DFT results

- ScInS2 [No. 194]: DFT-r2SCAN lattice parameter a 3.739 Å, length of lattice vector c 14.89 Å
- WOF3 [No. 63]: r²SCAN+rVV10 lattice parameter a 8.129 Å, lattice parameter b 5.513 Å, length of lattice vector c 5.497 Å, crystal density 6.925 g/cm3, average nearest-neighbor distance 1.892 Å, mean spacing of neighbouring layers 4.064 Å
- AgC4N3 [No. 46], Cl replacing Ag, 1 in 4: HSE06+D3 lattice parameter a 7.817 Å, lattice parameter b 10.24 Å, length of lattice vector c 6.481 Å, mean dopant–neighbour distance over the 3 closest atoms 2.268 Å, change in average atomic volume 0.733 %
- WRhNi4 [No. 216]: DFT-r2SCAN lattice parameter a 6.534 Å, crystal density 12.42 g/cm3, average nearest-neighbor distance 2.443 Å, avg. distance from Rh to its 16 NNs 2.739 Å
- RuCu3Al8 [No. 221], Pd replacing Cu, 1 in 6: DFT-r2SCAN lattice parameter a 5.796 Å, mean dopant–neighbour distance over the 8 closest atoms 2.557 Å, change in average atomic volume 0.960 %
- rhombohedral BaTiO3: DFT-r2SCAN lattice parameter a 5.680 Å, length of lattice vector c 6.994 Å [lab value: a = 5.655, c = 6.955 Å (diffraction)]
- A15 Nb3Ge, Rh replacing Ge, 12.5% Rh: DFT-r2SCAN lattice parameter a 5.146 Å, mean dopant–neighbour distance over the 12 closest atoms 2.891 Å, change in average atomic volume -0.101 %
- β-NaFeO2-type MgSiN2, Se replacing N (site 2 of 2), 6.25% Se: DFT-HSE06 lattice parameter a 5.426 Å, lattice parameter b 6.511 Å, length of lattice vector c 5.059 Å, mean dopant–neighbour distance over the 2 closest atoms 2.337 Å, change in average atomic volume 5.673 %
- Hg4ZnSeTe4 [No. 82]: DFT-r2SCAN lattice parameter a 10.11 Å, length of lattice vector c 6.412 Å
- Ni6CuAl5 [No. 12]: DFT-r2SCAN lattice parameter a 7.021 Å, lattice parameter b 12.03 Å, length of lattice vector c 4.005 Å
- Ti2InS [No. 160]: DFT-r2SCAN lattice parameter a 3.363 Å, length of lattice vector c 21.66 Å
- MgZnSe2 [No. 26], Cl replacing Se (site 2 of 2), 1 in 16: DFT-r2SCAN lattice parameter a 4.148 Å, lattice parameter b 7.138 Å, length of lattice vector c 6.740 Å, mean dopant–neighbour distance over the 4 closest atoms 2.726 Å, change in average atomic volume 1.731 %
- V2TiMoO8 [No. 35], N replacing O (site 3 of 4), 1 in 16: DFT-r2SCAN lattice parameter a 6.519 Å, lattice parameter b 6.557 Å, length of lattice vector c 5.840 Å, mean dopant–neighbour distance over the 3 closest atoms 1.917 Å, change in average atomic volume 0.410 %
- Co2HfSi2 [No. 139], Zn replacing Co, 1 in 10: DFT-r2SCAN lattice parameter a 3.712 Å, length of lattice vector c 9.621 Å, mean dopant–neighbour distance over the 4 closest atoms 2.331 Å, change in average atomic volume 1.474 %
- In4PAs3 [No. 17], Sn replacing As (site 3 of 3), 1 in 12: DFT-r2SCAN lattice parameter a 6.053 Å, lattice parameter b 12.30 Å, length of lattice vector c 6.059 Å, mean dopant–neighbour distance over the 4 closest atoms 2.771 Å, change in average atomic volume 1.542 %
- TiNb2As [P1]: DFT-r2SCAN lattice parameter a 5.150 Å, lattice parameter b 7.714 Å, length of lattice vector c 7.714 Å
- HgZn2S2Te [No. 156], P replacing Te (next to 4 Zn), 1 in 8: DFT-r2SCAN lattice parameter a 4.042 Å, length of lattice vector c 20.34 Å, mean dopant–neighbour distance over the 4 closest atoms 2.295 Å, change in average atomic volume -1.935 %
- GeSb2SeTe3 [No. 6], I replacing Se (3-fold site), 1 in 4: r²SCAN+rVV10 lattice parameter a 7.296 Å, lattice parameter b 4.274 Å, length of lattice vector c 13.99 Å, mean dopant–neighbour distance over the 3 closest atoms 3.037 Å, change in average atomic volume 2.512 %
- Sc3Pd2 [No. 148], Hf replacing Sc (10-fold site), 1 in 18: DFT-r2SCAN lattice parameter a 8.232 Å, length of lattice vector c 15.34 Å, mean dopant–neighbour distance over the 10 closest atoms 3.003 Å, change in average atomic volume -0.062 %
- MgCuSb [No. 36], Sn replacing Sb, 1 in 8: DFT-r2SCAN lattice parameter a 4.336 Å, lattice parameter b 7.505 Å, length of lattice vector c 7.172 Å, mean dopant–neighbour distance over the 10 closest atoms 2.879 Å, change in average atomic volume -0.324 %
- YbPd2Si, (010)-cut slab, about 10 Å thick: DFT-PBEsol lattice parameter a 5.402 Å, lattice parameter b 7.274 Å, average nearest-neighbor distance 2.519 Å, thickness between the outermost atoms 9.382 Å
- Sc2C [No. 164], Ge replacing C, 5.56% Ge: DFT-r2SCAN lattice parameter a 3.353 Å, length of lattice vector c 5.676 Å, mean dopant–neighbour distance over the 6 closest atoms 2.547 Å, change in average atomic volume 2.096 %
- Sb2SSe2 [R3m]: r²SCAN+D3(BJ) lattice parameter a 3.979 Å, length of lattice vector c 28.57 Å
- ScNi2Zn [No. 123]: DFT-r2SCAN lattice parameter a 3.126 Å, length of lattice vector c 5.549 Å, crystal density 6.973 g/cm3, average nearest-neighbor distance 2.555 Å, shortest interatomic distance 2.499 Å
- Nb2SSe3 [No. 187], Sb replacing Nb (site 1 of 3), 1 in 12: r²SCAN+D3(BJ) lattice parameter a 3.466 Å, length of lattice vector c 25.47 Å, mean dopant–neighbour distance over the 6 closest atoms 2.720 Å, change in average atomic volume 2.406 %
- ZnN2F2 [C2/m]: r²SCAN+D3(BJ) lattice parameter a 5.481 Å, lattice parameter b 3.165 Å, length of lattice vector c 7.948 Å
- ZrAg3S4 [No. 215]: DFT-r2SCAN lattice parameter a 6.097 Å
- Cu3Zn [No. 139], Cd replacing Zn, 1 in 9: DFT-r2SCAN lattice parameter a 3.653 Å, length of lattice vector c 7.250 Å, mean dopant–neighbour distance over the 12 closest atoms 2.640 Å, change in average atomic volume 1.550 %
- Pt2PdSe6 [No. 162]: r²SCAN+D3(BJ) lattice parameter a 6.487 Å, length of lattice vector c 5.012 Å, crystal density 8.822 g/cm3, average nearest-neighbor distance 2.514 Å, mean spacing of neighbouring layers 5.012 Å
- karrooite (MgTi2O5) [Cmcm], W substituting for Mg, 1 in 6: DFT-r2SCAN lattice parameter a 3.751 Å, lattice parameter b 9.748 Å, length of lattice vector c 10.06 Å, mean dopant–neighbour distance over the 6 closest atoms 2.025 Å, change in average atomic volume 1.322 %
- TiMoTe4 [P-3m1]: r²SCAN+rVV10 lattice parameter a 3.643 Å, length of lattice vector c 28.07 Å
- Ti2VMoC4 [R3m]: DFT-r2SCAN lattice parameter a 3.028 Å, length of lattice vector c 29.78 Å, crystal density 6.123 g/cm3, average nearest-neighbor distance 2.134 Å, shortest interatomic distance 2.097 Å